monoclinic B2F8Fe (space group C2/m, no. 12)
functional: r2SCAN+U+rVV10
volume per atom: 11.3 Å^3/atom

trigonal Sb2Sr3 (space group P-3m1, no. 164)
functional: r2SCAN+rVV10
volume per atom: 38.1 Å^3/atom

Li2GeF6 (space group P42/mnm)
functional: DFT (r2SCAN)
volume per atom: 10.1 Å^3/atom
observed: Li2GeF6 (P321): volume 10.48 Å³/atom (diffraction)

cubic AsCoS (space group P213, no. 198)
functional: DFT (r2SCAN)
volume per atom: 14.3 Å^3/atom
observed: AsCoS (Pca21): volume 14.49 Å³/atom (diffraction)